compound  symmetry  method  remark  result  measured
Al$_2$Fe$_3$Si$_4$  #63  HSE06+D3  -  net moment 0.00 μB/atom  -
matlockite-type PbBrF  -  r²SCAN+D3  -  volume 22.1 Å³/atom  volume 22.10 Å³/atom (diffraction)
InSb2Se4Br  C2/m  vdW-DF-cx  -  energy of formation -0.42 eV/atom  -
δ-TiH$_2$  -  DFT-r2SCAN  -  energy of formation -0.54 eV/atom  formation enthalpy -140 kJ/mol, or -0.483 eV per atom
B$_6$O  #166  vdW-DF-cx  -  isotropic shear modulus 203 GPa; isotropic Young's modulus 468 GPa; isotropic Poisson's ratio 0.156; elastic constant C11 576 GPa; elastic constant C12 126 GPa; elastic constant C13 51.7 GPa  shear modulus 204 GPa, Young's modulus 470 GPa (ceramic, 298 K, with <1% boron, extrapolated to zero porosity)
Heusler SnCuRh$_2$  #225  optB88-vdW  -  lattice constant a 6.214 Å  a = 6.146 Å (L21 Heusler, powder, 298 K)
Mn$_2$Al$_3$Si$_3$O$_{14}$H$_3$  #11  DFT-PBEsol  -  spin moment of Mn 4.12 μB  -
Ti2Ga  P63/mmc  SCAN  -  lattice constant a 4.513 Å; lattice constant c 5.425 Å  a = 4.51, c = 5.5 Å (B8_2)
NiTa$_2$S$_5$  #63  DFT-r2SCAN  -  cohesive energy 5.45 eV per atom  -
Ba$_4$NaSb$_3$O$_{12}$  #229  HSEsol  -  energy of formation -2.28 eV/atom  -
CdCl2-type NiI2  R-3m  revPBE  it relaxed far from the starting structure  lattice constant a 4.017 Å; lattice constant c 28.207 Å  a = 3.927 Å (CdCl2 type)
Ba2BiInS5  Cmc21  MS2  -  energy of formation -1.38 eV/atom  -
Ga$_2$SrS$_4$  #70  DFT-PBE  -  lattice constant a 12.356 Å; lattice constant b 20.765 Å; lattice constant c 21.235 Å  a = 12.222, b = 20.501, c = 20.843 Å (orthorhombic layered, single crystal, 293 K, Fddd setting, single-crystal XRD, on the paper's own axes)
1T-TiSe$_2$  -  r²SCAN0  without LO-TO splitting  top optical phonon 330 cm-1  -
galaxite (Al$_2$MnO$_4$)  -  DFT-PBEsol  -  lattice constant a 8.189 Å  a = 8.27 Å (galaxite (spinel))
spinel Co$_3$O$_4$  -  DFT (LDA)  -  bulk modulus 255 GPa  bulk modulus 190.5 GPa (polycrystal, 295 K, resonant ultrasound spectroscopy)